Simulation summary

Sn3GeSi2N8 [Pm], +0.8% biaxial strain in the (010) plane by SevenNet-0 (machine-learned potential) -> mean atomic volume 14.3 A^3/atom
MnGeO$_{3}$ [R3c, no. 161], at 10 GPa by rigid-ion Morse (force field) (remark: not the ground state; doubtful) -> mean atomic volume 9.5 A^3/atom [experiment: MnGeO3 (Pbca) at ambient pressure: volume = 12.20 Å³/atom (diffraction)]
KYSn2O6 [Amm2], at 7.5 GPa by DFT-PBEsol -> mean atomic volume 12.5 A^3/atom
Co2Pt2GeSi3 [Pm] by RPBE -> mean atomic volume 14.2 A^3/atom
Mg$_{2}$ZnO$_{3}$ [C2/m, no. 12], (010) in-plane biaxial strain of -2% by PET-OMAD-S (machine-learned potential) -> mean atomic volume 9.2 A^3/atom
WMoS2Se2 [P-6m2] by GFN1-xTB (tight binding) (remark: doubtful: it relaxed to a cell whose proportions differ from the given one's by over 8%) -> mean atomic volume 18.2 A^3/atom
HgCuBr$_{2}$ [P$\bar{4}$m2, no. 115] by PBE+D4 -> mean atomic volume 25.8 A^3/atom
Mg$_{3}$FeF$_{8}$ [Cmmm, no. 65] by MACE-MPA-0 (machine-learned potential) -> mean atomic volume 11.8 A^3/atom
Ga2AlN2P [P3m1], +1.5% biaxial strain in the (0001) plane by DFT-PBE -> mean atomic volume 14.4 A^3/atom
Hg$_{2}$MgZn$_{3}$Se$_{6}$ [Cm, no. 8] by DFT-PBE -> mean atomic volume 26.8 A^3/atom
Hf$_{4}$AlN$_{3}$ [P6$_{3}$/mmc, no. 194] by PET-OMat-S (machine-learned potential) -> mean atomic volume 13.8 A^3/atom
MgZnO2 [Pmc21] by RPBE -> mean atomic volume 12.8 A^3/atom